Calculated properties

| Compound | Space group | Case | expt. | Method | Remark | Result |
|---|---|---|---|---|---|---|
| Sn5GeSi10 | P2 | - | - | DFT-PBEsol | - | formation energy per atom 0.12 eV atom⁻¹ |
| Ge3SSeTe | P3m1 | - | - | AM05 | - | theoretical electronic band gap 0.40 eV |
| Sn3GeO8 | Pmmm | [001], [010] shear strain component = +1.5% | - | revPBE+D3 | - | ΔE vs. the undeformed cell -0.363 meV/atom; shear stress σs -0.098 GPa |
| PbSrSn2O6 | P-6m2 | - | - | DFT-HSE06 | - | theoretical electronic band gap 3.96 eV |
| SnSe | Fm-3m | lattice fixed to that of GeSe | unstrained SnSe (orthorhombic Pnma layered): band gap = 0.94 eV (powder, 300 K, diffuse reflectance) | DFT-r2SCAN | doubtful: the k-points may have missed a band edge, or a crossing of bands | theoretical electronic band gap 0.15 eV |
| Fe4Ni | Fmmm | (001) biaxial strain, ε∥ = +2%, ε⊥ = 0 | - | MACE-MPA-0 (machine-learned potential) | - | ΔE vs. the undeformed cell 12.46 meV/atom; ⟨σ∥⟩ (tension positive) 8.130 GPa |
| SnC3O8 | P3m1 | - | - | DFT-PBE | - | average electron effective mass 0.95 m0 |
| SrEu3O4 | Pm-3m | - | - | r2SCAN+rVV10 | - | largest on-site spin moment 6.644 μ_B |
| Pb2ZrTiO6 | Pmm2 | +2.4% biaxial strain in the (010) plane, other dimensions held | - | DFT-PBE | - | ΔE vs. the undeformed cell 8.267 meV/atom; ⟨σ∥⟩ (tension positive) 3.762 GPa |
| CdP2 | P43212 | lattice fixed to that of ZnP2 | - | HSE06@PBE | - | theoretical direct band gap 2.099 eV |
| 4H-SnS2 | P63mc | - | a = 3.65, c = 11.8 Å (berndtite-4H); SnS2 (berndtite (beta), P-3m1): density = 4.46 g/cm³ | PBE+D3(BJ) | - | a-axis lattice constant 3.668 angstrom; unit-cell edge length c 11.66 angstrom; calculated density 4.470 g/cm^3; average nearest-neighbor distance 2.583 angstrom; shortest Sn nearest-neighbor distance 2.582 angstrom |
| Ga3InP4 | P3m1 | - | - | DFT-r2SCAN | - | volume 21.6 A^3/atom |
| CuNb | Pm-3m | - | - | DFT-PBEsol | - | calculated density 8.815 g/cm^3; average nearest-neighbor distance 2.675 angstrom; a-axis lattice constant 3.089 angstrom; average distance from the Nb site to its 8 nearest neighbors 2.675 angstrom |
| Li4H4SeSO10 | P1 | uniaxially strained by -0.5% along [100] | - | DFT-PBEsol | - | d_max from Li to its first coordination shell 1.990 angstrom; mean ε_trans 0.086 % |
| Si7C9 | Pmm2 | pressure: 0.5 GPa | - | r2SCAN+rVV10 | - | theoretical electronic band gap 0.00 eV |
| AlTiGeN | P-6m2 | - | - | DFT-r2SCAN | doubtful: it includes the strain energy of another functional's geometry | formation energy per atom -0.43 eV atom⁻¹ |
| inverse Heusler Mn2CoAl | - | +0.8% (001) biaxial strain | - | DFT-PBEsol | doubtful; without LO-TO splitting | highest optical phonon frequency at Γ 377 cm-1 |
| ScHfFe4 | F-43m | - | - | DFT-PBE | - | net magnetic moment μ 0.99 μB/atom |
| rock-salt PbSe | Fm-3m | - | smallest direct gap = 0.29 eV (rocksalt, 300 K, direct) | DFT-PBE | - | theoretical direct band gap 0.438 eV |
| PbZrO3 | P4mm | - | - | r2SCAN+rVV10 | - | theoretical direct band gap 2.998 eV |
| PdCu5Sn2 | Pmm2 | - | - | PET-OMat-S (machine-learned potential) | - | formation energy per atom -0.10 eV atom⁻¹ |
| HfTi2NbN4 | P4mm | - | - | PW91 | - | density of states within about 0.2 eV of the Fermi energy 0.401 states/eV per atom |
| Ru3Ge | Pm-3m | - | - | PBE+rVV10L | doubtful | net magnetic moment μ 0.13 μB/atom |
| In4NP3 | R3m | -3% [1-100] uniaxial strain, lateral dimensions fixed | - | DFT-PBE | - | ΔE vs. the undeformed cell 7.397 meV/atom; σ_uniaxial (tensile > 0) -3.432 GPa |
| AgCuAl2Se4 | I-4 | - | - | MACE-MPA-0+D3(BJ) (machine-learned potential) | - | volume 22.8 A^3/atom |
| B2 ScAg | - | - | - | DFT-PBE | - | bulk modulus B0 81 GPa |
| NbP | I41md | pressure: 7.5 GPa | NbP (non-centrosymmetric tetragonal, I41md) at ambient pressure: band gap = 0 eV (metallic, no gap) | DFT-PBE | - | theoretical electronic band gap 0.00 eV |
| In3GaN4 | P3m1 | +1% (0001) biaxial strain | - | GFN1-xTB (tight binding) | - | ΔE vs. the undeformed cell 1.405 meV/atom; ⟨σ∥⟩ (tension positive) 1.380 GPa |
| Sb | Pm-3m | - | volume = 31.55 Å³/atom (diffraction) | PBE+D3(BJ) | - | volume 29.3 A^3/atom |
| S | P3121 | - | S (Fddd): Young's modulus = 19.5 GPa; S (orthorhombic, Fddd): shear modulus = 5.3 GPa (single crystal, 298 K, isotropic aggregate value) | DFT-PBE | - | Voigt–Reuss–Hill shear modulus 3.71 GPa; Young's modulus (Voigt–Reuss–Hill average) 9.28 GPa; C11 1.72 GPa; C12 0.61 GPa; C13 1.04 GPa |
| AlGa2N3 | Cc | uniaxially strained by -1.5% along [100] | AlGa2N3 (alloy, P63mc): band gap = 4.09 eV (film, photoluminescence peak) | TASK | - | theoretical electronic band gap 3.76 eV |
| CaTaNb2O6 | Amm2 | -1.5% (100) biaxial strain | - | DFT-PBEsol | - | a-axis lattice constant 2.915 angstrom; unit-cell parameter b 11.52 angstrom; unit-cell edge length c 7.213 angstrom; calculated density 6.898 g/cm^3; average nearest-neighbor distance 2.009 angstrom; shortest center-to-vertex distance in the Nb coordination polyhedron 1.914 angstrom |